DFT results

Cu2CdTiS4 in I-42m / HISS+SOC / theoretical E_gap 2.20 eV
GaAl2N3 in P-3m1 / DFT-HSE06 / theoretical E_gap 4.32 eV; vs experiment: GaAl2N3 (alloy, P63mc): band gap = 4.87 eV (film, optical transmittance and reflectance)
marcasite CoS2 / DFT-HSE06 / theoretical E_gap 0.00 eV; vs experiment: CoS2 (Pa-3): band gap = 0 eV (a metal, no gap)
Na3H2At in I4/mmm / DFT-PBEsol / theoretical E_gap 3.11 eV
CsS in P-6m2 / GLLB-SC / theoretical E_gap 3.21 eV
InSeS in P21/c / ωB97X / theoretical E_gap 6.39 eV
Sr2Y2AgAuSe2Te4 in Amm2 / r²SCANh / theoretical E_gap 1.67 eV
BaHSCl in P63mc / optB88-vdW / theoretical E_gap 3.53 eV
CsI2 in C2/m, +6.75% shear strain between [010] and [100] / DFT-HSE06 / theoretical E_gap 2.62 eV
Ta2AlW6Ti3 in Imm2 / vdW-DF / theoretical E_gap 0.00 eV
ScRuNiGa in F-43m, on the lattice of ScRuNiAl / GAM / theoretical E_gap 0.00 eV
GaAl2P2N in Imm2 / GW (G0W0@r²SCAN) / theoretical E_gap 1.89 eV
FrCsAgScCl6 in F-43m / N12-SX / theoretical E_gap 4.66 eV
MoPd3 in R-3m, +6.75% shear strain between [1-100] and [11-20] / DFT-HSE06 / theoretical E_gap 0.00 eV
AuRhO2 in P63/mmc / HSE12s / theoretical E_gap 1.98 eV
Ti2CSb in P63/mmc / DFT-HSE06 / theoretical E_gap 0.00 eV